DFT results

Q: What does r2SCAN give for Ba2CaUO6 (barium calcium uranium oxide) (space group P2_1/c) (temperature: 300)?
A: The κ_L along the highest-κ direction at 300 K (r2SCAN, BTE) is 1.80 W/(m·K), the lattice thermal conductivity along the least conductive direction at 300 K (BTE, r2SCAN) is 1.43 W/(m·K), the κ_L,max/κ_L,min at 300 K (r2SCAN, BTE) is 1.26, the lattice contribution to the thermal conductivity at 300 K (directional average, single isotope per element, r2SCAN + BTE) is 1.62 W/(m·K), the mode-averaged phonon linewidth normalized by frequency at 300 K with the r2SCAN meta-GGA is 4.2 % and the r2SCAN coherence fraction κ_C/(κ_P + κ_C) at 300 K is 22 %.

Q: What does r2SCAN give for Tb2Ni3Si10 (terbium nickel silicide) (space group Cmmm)?
A: The calculated density is 5.45 g/cm3 and the total DOS at the Fermi energy is 0.153 per eV per atom.

Q: What does HSE06 give for Sb2Se2S (space group R-3m)?
A: The calculated E_g is 0.16 eV.
Measurements on Sb2Se2S (alloy, Pnma) find a band gap of 1.25 eV (nanostructure, optical absorption).

Q: What does r2SCAN+rVV10, harmonic give for GeIrSe (space group P2_1/c) (element: Ge)?
A: The lowest optical phonon frequency ω_opt(Γ) in r2SCAN (< 0 if imaginary) is 98 1/cm, the highest Γ-point phonon frequency without LO-TO splitting (r2SCAN) is 322 1/cm, the r2SCAN frequency of the softest cell-doubling mode (imaginary shown as negative) is 62 1/cm, the largest imaginary phonon frequency (r2SCAN, given as negative, 0 if none) is 0 1/cm, the highest frequency in the r²SCAN phonon dispersion is 322 1/cm and the mean vibrational frequency from the r²SCAN functional is 189 1/cm.